Simulation summary

[r2SCAN+rVV10] IrNiAg5 (Cm): density of states within about 0.4 eV of the Fermi level = 0.753 states/eV per atom
[HSE03] HgZn5S4Se2 (P1): theoretical widest gap near the Fermi level = 1.809 eV, theoretical gap between filled and empty levels = 1.809 eV
[PBEsol] ScZrBi (I4/mmm), Nb_Zr defect, substitution level 1/10: substitution energy = 0.54 eV
[r2SCAN+D3(BJ)] Ag5In4 (P-1): formation energy = -0.01 eV per atom
[r2SCAN] YH2Cl (P6/mmm), Va_Cl^{0} defect, pure-element reservoirs, 32-atom supercell: formation energy = 4.78 eV
[r2SCAN] Sc4CoCu3 (P4/mmm) (remark: without LO-TO splitting): highest zone-center phonon = 276 cm⁻¹
[HSE06] Pb4CdS5 (100) (Immm), 4.1 Å slab (remark: doubtful: the cells may differ in a second way, such as a distortion that only some of them made, so their differences needn't come from the stated change): theoretical smallest direct gap = 2.455 eV
[HSE06] Sc5AgSeS7 (R3m): theoretical band gap = 2.47 eV
[PBEsol] TaRh2 (001) (I4_1/amd), 12.0 Å slab: surface energy = 2.91 J/m²
[WC] Ba5CrN5 (C2/m), Si_N defect (site 1 of 3), substitution level 1/20 (remark: doubtful: it includes the strain energy of another functional's geometry): substitution energy = 2.96 eV
[r2SCAN+SOC] Y2Sc2AlN5 (C2/m), (100) surface, 14.1 Å film: surface energy = 3.01 J/m²
[TM] NaLiCa2In2F12 (P3): electron effective mass = 0.55 electron masses
[HSE12+SOC] Ta6MoC7 (C2/m), Va_Ta^{0} defect (site 1 of 3), 42-atom host supercell: density of states within about 0.4 eV of the Fermi level = 0.210 states/eV per atom
[MS-B86bl] UAgCu4 (F-43m) (remark: not the ground state): density of states within about 0.4 eV of the Fermi level = 1.261 states/eV per atom, spin polarisation near the Fermi level = 69.06 %, largest spin moment on one atom = 1.606 μB
[PBEsol] Cr6AlP (Pm-3), Cl_P defect, substitution level 1/4: substitution energy = 4.75 eV
[SevenNet-0+D3(BJ) (machine-learned potential)] CaZr2TeO8 (Cmmm), Cl_O defect (next to 1 Ca, 1 Te and 1 Zr), substitution level 1/16: substitution energy = 1.94 eV
[PBEsol] Hf8C4N3 (C2/m), neutral O interstitial, 30-atom cell: density of states within about 0.4 eV of the Fermi level = 0.237 states/eV per atom
[PBEsol] Mg4Ag3Ga (P4/mmm), Cd_Ag defect (site 2 of 2), substitution level 1/12: substitution energy = 0.31 eV
[r2SCAN+D3(BJ)] Sc7TaPt2Pd4Zn2 (Cm), two dopants in close proximity: density of states within about 0.4 eV of the Fermi level = 0.696 states/eV per atom
[vdW-DF] Ca5Mg3C16 (Fmmm) (remark: doubtful: it includes the strain energy of another functional's geometry): energy of mixing from MgC2 and CaC2 in the P42/mnm structure = 9.071 meV/atom
[r2SCAN] In3GaAl2N6 (100) (C2), 9.9 Å slab: electron affinity = 4.21 eV
[MACE-MPA-0 (machine-learned potential)] Cs3TlCd2Ti2O8 (P-4) (remark: doubtful: the cell and its end members may not have kept one structure): energy of mixing from Cs2CdTiO4 and Tl2CdTiO4 in the I-4 structure = 7.644 meV/atom
[r2SCAN] AgHgSI (Pmma): lattice constant a = 10.29 Å, lattice constant b = 4.656 Å, lattice constant c = 9.974 Å; vs experiment: a = 10.159, b = 4.647, c = 9.849 Å (on the paper's own axes)
[r2SCAN0] CsKPdH4 (I-4m2), Sr substituting for Cs, 1 in 4 (remark: doubtful): net spin moment of the cell = 0.250 μB, largest spin moment on one atom = 0.016 μB
[rVV10] Al4P3As (Pmm2), As_P^{0} defect (site 1 of 2), pure-element reservoirs, 32-atom supercell (remark: doubtful: it includes the strain energy of another functional's geometry): formation energy = 0.47 eV
[optB86b-vdW] TiW2Mn (110) (F-43m), 10.8 Å slab: work function = 4.88 eV
[r2SCAN] Ba4Pd2Au (R-3m): density = 6.732 g/cm³, mean distance to the nearest neighbour = 3.355 Å, lattice constant a = 5.488 Å, lattice constant c = 27.21 Å, mean distance from Ba to its 5 nearest neighbours = 3.366 Å
[PBEsol] AgHg2AlSe4 (100) (I-42m), 6.0 Å slab: surface energy = 0.35 J/m²
[PBEsol] WMo2S5Te (Cm), free-standing 2D crystal, 2 ML (remark: doubtful): electron affinity = 3.71 eV
[r2SCAN+rVV10] hexagonal GaTe (P63/mmc), Ca substituting for Ga, 1 in 16: mean distance from the doped site to its 4 nearest neighbours = 2.972 Å, change in volume per atom = 0.832 %
[r2SCAN] MgTiAu4 (010) (Cmmm), 8.6 Å slab: density of states within about 0.2 eV of the Fermi level = 0.801 states/eV per atom
[HSE06] VRu3 (P6_3/mmc): density of states within about 0.2 eV of the Fermi level = 1.017 states/eV per atom